DFT results

With PBEsol+D3(BJ), we obtain for a nanosheet of aluminum oxyfluoride (space group #59) (layer count 3) a CBM depth below vacuum of 2.50 eV.

Calculations on β-lead(II) oxide (space group #57) with rev-vdW-DF2 (remark: doubtful: it includes the strain energy of another functional's geometry) yield an enthalpy of formation of -1.28 eV/atom. In the lab, it shows a formation enthalpy of -217.3 kJ/mol (at 298 K).

With DFT (LDA), we obtain for boron nitride (space group #42) a calculated widest DOS gap near the Fermi level E_F of 3.223 eV and a calculated energy gap between occupied and unoccupied states of 3.223 eV. Experimentally, BN (hexagonal, P63/mmc) has a band gap of 6.4 eV (approximate).

With MEAM (force field), we obtain for aluminum (001) (space group #225) (14.1-Å-thick slab) a surface energy σ of 0.85 J/m². When Al (Fm-3m) is measured, the mean surface energy is 0.98 J/m² (solid-vapor surface).

Calculations on CaMn2P2 (space group #164) with DFT (PBEsol) yield a calculated bandgap energy of 0.00 eV.

With PBE+D3(BJ), we obtain for Janus SnSSe (space group #156) a highest Γ-point phonon frequency of the simulation cell of 305.9 1/cm.

With rVV10, we obtain for a nanosheet of beta-magnesium chloride (layer count 3) an IP of 8.14 eV.

With DFT (PBEsol), we obtain for a neutral Co-on-Al antisite defect (Co_Al) in cobalt aluminate spinel (28-atom supercell) a total spin magnetic moment of the cell of 0.001 μB and a largest atomic spin magnetic moment of 2.494 μB.

Calculations on the (001) surface of Ta2NbSi6 (space group C222) (6.6 Å film) with vdW-DF-C09 (remark: doubtful: it includes the strain energy of another functional's geometry) yield a surface energy σ of 2.85 J/m².

Calculations on Na2HF (space group #123) with HSE06@PBE yield a calculated bandgap energy of 4.76 eV.

Calculations on Co2AlSi2 (0001) (space group #164) (9.3-Å-thick slab) with DFT (PBE) yield a near-Fermi-level density of states (DOS, window half-width ≈ 0.2 eV) of 0.277 states/eV per atom.

Calculations on a nanosheet of ordered W0.5Mo0.5S1.5Se0.5 (space group #8) (1 ML) with PBE+D3(BJ) (remark: doubtful) yield an IP of 5.42 eV.

Calculations on TiMoN (space group #109) with r2SCAN+rVV10 yield a near-Fermi-level density of states (DOS, window half-width ≈ 0.2 eV) of 0.686 states/eV per atom.

With DFT (PBE), we obtain for Nb2CN (100) (space group #12) (20.0-Å-thick slab) a near-Fermi-level density of states (DOS, window half-width ≈ 0.2 eV) of 0.382 states/eV per atom.

With DFT (PBE), we obtain for NaLi2N3C3O3 (space group #8) a one-third of the trace of the high-frequency dielectric tensor of 2.336 and a zero-frequency electronic refractive index (directional average) of 1.528.

Calculations on ordered Ga0.8Al0.2Sb (11-20) (space group #160) (8.7-Å-thick slab) with r2SCAN+D4 (remark: doubtful: it includes the strain energy of another functional's geometry) yield a surface energy σ of 0.67 J/m².